Computed values

Calculations on the (010) facet of Si3Ge2Sn (#8) (6.0-Å-thick slab passivated with hydrogen) with DFT (r2SCAN) yield a valence band maximum below the vacuum level of 4.83 eV. With PBEsol+U, we obtain for the (110) facet of Nowotny–Juza lithium zinc arsenide (d_slab = 16.6 Å) a valence band maximum below the vacuum level of 4.17 eV. Calculations on a neutral missing P atom in Ir5ZrP (#123) (28-atom supercell, referenced to the pure elements) with DFT (r2SCAN) yield a formation energy of 5.10 eV. With DFT (r2SCAN), we obtain for V4Co3Os (Im-3m) a near-Fermi-level density of states (DOS, window half-width ≈ 0.4 eV) of 0.710 states/eV per atom, a near-EF spin polarization of 65.13 %, an isotropic shear modulus μ (Hill approximation) of 93.16 GPa, an isotropic Young's modulus in the Voigt–Reuss–Hill (VRH) scheme of 246.5 GPa, a highest Gamma-point phonon wavenumber of the calculated cell of 309.4 cm-1 and a highest spin magnetic moment among all atomic sites of 1.556 Bohr magnetons. With revTPSS, we obtain for Sc substituting for Ti in Ti2Ir6B (Fm-3m) (1 in 8) (remark: doubtful: it includes the strain energy of another functional's geometry) a substitution energy E_sub of -0.46 eV. With PBEsol+DMFT, we obtain for NbFeLaBaO6 (#82) a max. long-lived d moment (PM state) of 3.806 Bohr magnetons and a maximum short-time (τ = 0) d-shell moment of 3.836 Bohr magnetons. With DFT (LDA), we obtain for the (010) facet of ordered PbSe0.5Te0.5 (#31) (d_slab = 12.6 Å) (remark: doubtful: the cells may differ in a second way, such as a distortion that only some of them made, so their differences needn't come from the stated change) a calculated minimum direct band gap of 0.677 eV. Measurements on bulk PbSe0.5Te0.5 (alloy, Fm-3m) find a band gap of 0.3 eV (300 K, optical gap). With DFT (PBEsol), we obtain for a neutral Mg-on-Au antisite defect (site 1 of 2) in ZnAgAu2Sc2Mg2 (#115) (supercell of 32 atoms) a near-Fermi-level density of states (DOS, window half-width ≈ 0.4 eV) of 0.516 states/eV per atom.